Simulation summary

Experiment gives BaMg2 (P63/mmc) a volume of 34.16 Å³/atom (diffraction). PET-OMAD-S (machine-learned potential) predicts that hexagonal BaMg2 (P6_3/mmc, no. 194) has a V/N of 32.4 Å³/atom. As measured, unstrained CuZn (Pm-3m) has a volume of 12.77 Å³/atom (diffraction). PBEsol predicts that β-brass (CuZn) (Pm-3m, no. 221) (+1% biaxial strain in the (111) plane) has a V/N of 12.5 Å³/atom. LDA gives rhombohedral NaBiTe2 (R-3m, no. 166) a V/N of 30.7 Å³/atom. In the lab, CaTl (Pm-3m) shows a volume of 28.47 Å³/atom (diffraction). LDA gives B2 CaTl a V/N of 26.5 Å³/atom. In experiments on SiC (P63mc), the volume is 10.34 Å³/atom (diffraction). GFN1-xTB (tight binding) gives 2H-SiC (started as wurtzite) a V/N of 11.3 Å³/atom. Experimentally, Nb (Im-3m) has a volume of 18.07 Å³/atom (diffraction). PBEsol gives bcc Nb a V/N of 17.5 Å³/atom. EAM (force field) gives FeAg3 (Pm-3m) (remark: not the ground state) a V/N of 16.0 Å³/atom. SevenNet-l3i5 (machine-learned potential) predicts that tetragonal Hf2Ge (I4/mcm, no. 140) (+0.75% biaxial strain in the (001) plane) has a V/N of 19.6 Å³/atom. PBEsol gives tetragonal NbMo2 (I4/mmm, no. 139) a V/N of 16.0 Å³/atom. In experiments on CsI (Pm-3m), the volume is 47.62 Å³/atom (diffraction). SCAN gives CsCl-type CsI (Pm-3m) a V/N of 48.5 Å³/atom. In experiments on K4ZnAs2 (R-3m), the volume is 36.67 Å³/atom (293 K, diffraction). PBEsol gives rhombohedral K4ZnAs2 (R-3m, no. 166) a V/N of 35.6 Å³/atom. r2SCAN gives hexagonal HfAl2 (P6/mmm, no. 191) a V/N of 17.4 Å³/atom. PBEsol predicts that tetragonal WMoN (I-4m2, no. 119) has a V/N of 11.8 Å³/atom. PBEsol gives wurtzite GeC (P6_3mc, no. 186) (+1% biaxial strain in the (0001) plane) a V/N of 12.2 Å³/atom. In experiments on GaAs (F-43m) at ambient pressure, the volume is 22.59 Å³/atom (diffraction). PET-OMat-S+D3(BJ) (machine-learned potential) gives zinc-blende GaAs (F-43m) (at 2 GPa) a V/N of 22.3 Å³/atom. In the lab, NaMgAs (P4/nmm) shows a volume of 23.18 Å³/atom (diffraction). rSCAN predicts that tetragonal NaMgAs (P4/nmm, no. 129) has a V/N of 22.7 Å³/atom. In experiments on unstrained MgO (Fm-3m), the volume is 9.34 Å³/atom (300 K, diffraction). PBEsol gives rocksalt MgO (-0.5% biaxial strain in the (001) plane) a V/N of 9.3 Å³/atom. In experiments on TiPt (Pm-3m), the volume is 16.26 Å³/atom (diffraction). PET-OMAD-S (machine-learned potential) gives B19 TiPt (Pmma) a V/N of 15.1 Å³/atom. PBEsol gives cubic ordered Cs0.25Rb0.75Br (Pm-3m, no. 221) a V/N of 41.9 Å³/atom. PBE gives tetragonal TiTaAl2 (P4/mmm, no. 123) a V/N of 16.5 Å³/atom. PBE gives tetragonal ordered ZnS0.5Se0.5 (P-4m2, no. 115) (-2% biaxial strain in the (001) plane) a V/N of 22.0 Å³/atom. LDA gives Li4ClF3 (Pm-3m) a V/N of 10.0 Å³/atom. r2SCAN gives B2 RhAl (Pm-3m) a V/N of 13.2 Å³/atom. WC gives monoclinic ordered Cd0.25Zn0.75O (Cm, no. 8) a V/N of 12.8 Å³/atom.